DFT results

| Compound | Space group | Case | measured | Method | Remark | Result |
|---|---|---|---|---|---|---|
| BaLaCuSe3 | Cmcm | - | - | PBEsol0 | - | lowest optical phonon frequency at Γ (imaginary shown as negative) 44.60 cm-1 |
| Ti2CrN (titanium chromium nitride) | P-3m1, #164 | - | - | PBEsol+DMFT | - | max. long-lived d moment (PM state) 2.247 μ_B; maximum equal-time d-shell moment 2.981 μ_B |
| BaCa3Si8 | R32 | - | - | DFT (r2SCAN) | - | unit cell dimension a 9.201 Å; length of lattice vector c 11.03 Å; calculated density 2.971 g cm⁻³; nearest-neighbor distance averaged over all atoms 2.625 Å |
| In3PtSn8 | Pm-3m | - | - | hybrid DFT (HSE06) | - | calculated E_g 0.0 eV |
| Ga3InP3Sb | Amm2 | - | - | GFN1-xTB (tight binding) | - | bulk modulus 70 GPa |
| PdTeO3 | P2_1/m, #11 | under biaxial strain of -1% in the (001) plane | - | GW (G0W0 from r2SCAN) | - | calculated lowest direct band-gap energy E_dir 1.990 eV |
| K2MgTe2 (potassium magnesium telluride) | Ibam, #72 | - | - | PET-OMAD-S+D3(BJ) (machine-learned potential) | - | E_form -1.0 eV/atom |
| HfZrTiTeS5 | P1, #1 | - | - | r2SCAN+D3(BJ) | - | hole effective mass (harmonic mean over directions) 0.332 mₑ; maximum phonon frequency at Γ (simulation cell) 331.1 cm-1; E_mix (ref. HfZrTiS6 and HfZrTiTe6, both P312) 11.67 meV/atom |
| Ruddlesden-Popper Sr3Fe2O6 | I4/mmm, #139 | - | - | DFT (PBEsol) | not the ground state | calculated E_g 0.0 eV |
| NaCoO2 (sodium cobalt oxide) | P4/nmm, #129 | - | NaCoO2 (alpha, three-layer hexagonal cell, R-3m): highest zone-centre phonon = 586.4 cm⁻¹ (powder, 300 K, Raman) | MACE-MPA-0+D3(BJ) (machine-learned potential) | not the ground state; without LO-TO splitting | highest-frequency Γ mode without LO–TO splitting 684 cm-1 |
| Rb2PdC2 (rubidium palladium carbide) | P-3m1, #164 | - | optical gap = 2.77 eV (at the absorption edge's inflection point, at an unstated temperature, by diffuse reflectance, on a powder) | DFT (r2SCAN) | - | calculated E_g 1.7 eV |
| Ga2Al3N5 (gallium aluminum nitride) | Imm2, #44 | - | - | DFT (r2SCAN) | - | volume per atom 11 Å3/atom |